Computed values

rigid-ion Morse (force field) run on cubic calcium metagermanate perovskite finished: frequency of the lowest Γ-point optical mode (negative values denote imaginary frequencies) = 179.5 cm^-1
hybrid DFT (HSE06) run on ordered Ti₂Si₀.₅Sn₀.₅ [C2/m] finished: density of states N(E) averaged over approximately EF ± 0.2 eV = 0.523 states/eV per atom
DFT (PBEsol) run on Li1 Mg1 O4 V1 [Cmcm] finished: computed energy band gap = 3.36 eV [lab value: band gap = 3.43 eV (powder, UV-Vis diffuse reflectance)]
DFT (PBEsol) run on LiIrBi2O6 [R3], -1.2% biaxial strain in the (11-20) plane (remark: without LO-TO splitting) finished: top zone-centre optical mode = 631 cm^-1
DFT (PBEsol) run on Al2 As2 Ga1 In1 Sb2 [Pm], biaxial ε∥ = -1.5%, (010) plane finished: E_strain = 4.332 meV per atom, average in-plane normal stress (+ tensile, − compressive) = -1.712 GPa
DFT (r2SCAN) run on Pd5 Ti3 [P4/mmm], biaxial ε∥ = -0.8%, (110) plane (remark: without LO-TO splitting) finished: top zone-centre optical mode = 268 cm^-1
hybrid DFT (HSE06) run on Al2 Mg1 O6 Ti1 [R3], ε_[0001] = -2.4%, uniaxial (remark: without LO-TO splitting) finished: top zone-centre optical mode = 746 cm^-1
EAM (force field) run on Ag4Al3 [Immm], -1% biaxial strain in the (001) plane (remark: doubtful: it relaxed to a cell whose proportions differ from the given one's by over 8%) finished: frequency of the lowest Γ-point optical mode (negative values denote imaginary frequencies) = 42.60 cm^-1
MACE-MPA-0 (machine-learned potential) run on Ca2SiO4 [C2/c] finished: enthalpy of formation = -3.17 eV per atom [lab value: Ca2SiO4 (monoclinic, P21/c): formation enthalpy = -2308 kJ/mol, or -3.417 eV/atom]
DFT (PBEsol) run on germanium monoxide [P2₁3] finished: highest Γ-point phonon frequency of the simulation cell = 447.8 cm^-1
MACE-MPA-0+D3(BJ) (machine-learned potential) run on Ag3 Na1 Te4 Zr1 [P4̄3m] (remark: without LO-TO splitting) finished: top zone-centre optical mode = 221 cm^-1
DFT (PBEsol) run on TiTa5C3 [R3] (remark: without LO-TO splitting) finished: top zone-centre optical mode = 694 cm^-1
PBEsol+DMFT run on full-Heusler HfCo₂Ga, uniaxially strained by -3% along [111], zero transverse strain finished: computed energy band gap = 0.00 eV
DFT (PBEsol) run on RbMgAgTe2 [I-4m2], +1% uniaxial strain along [001] finished: frequency of the lowest Γ-point optical mode (negative values denote imaginary frequencies) = 47.15 cm^-1, average ε∞ = 6.318, long-wavelength index of refraction (isotropic average) = 2.514
DFT (r2SCAN) run on HfMoSn [I4/mmm] finished: density of states N(E) averaged over approximately EF ± 0.2 eV = 0.661 states/eV per atom
PBEsol+D3 run on Cl1 Cs3 O4 Te1 [P4̄3m] finished: computed energy band gap = 3.18 eV
hybrid DFT (HSE06) run on Ba1 Ca1 O6 Ru1 Sr1 [I4̄] (remark: doubtful: the cell and its end members may not have kept one structure) finished: ΔE_mix vs. I4/m Ba₂CaRuO₆ and I4/m Sr₂CaRuO₆ = 8.035 meV per atom
DFT (r2SCAN) run on Br3 Ca3 P1 [Pm3̄m] (remark: without LO-TO splitting) finished: top zone-centre optical mode = 228 cm^-1
PET-OMat-S (machine-learned potential) run on ordered Zn₀.₂₅Hg₀.₇₅S [P4̄3m] finished: average lattice thermal conductivity at 300 K = 1.030 W m-1 K-1, isotropic average of the lattice thermal conductivity tensor at 300 K in the absence of isotopic disorder = 1.035 W m-1 K-1
hybrid DFT (HSE06) run on Al8P5Sb3 [Pm], +1.5% biaxial strain in the (010) plane finished: cell volume per atom = 24.0 Å³/atom
MACE-MPA-0 (machine-learned potential) run on O2 Pt1 Rh1 [R3̄m] finished: highest Γ-point phonon frequency of the simulation cell = 541.9 cm^-1
PBEsol+D3(BJ) run on Al3PAs2 [I-4m2] finished: bulk modulus B0 = 81 GPa
hybrid DFT (HSE06) run on LaAgZnAs2 [P3m1] finished: computed minimum direct band gap = 0.809 eV
hybrid DFT (HSE06) run on Na2MoO2Se2 [C2/c] (remark: doubtful: it relaxed to a cell whose proportions differ from the given one's by over 8%) finished: bulk modulus B0 = 17 GPa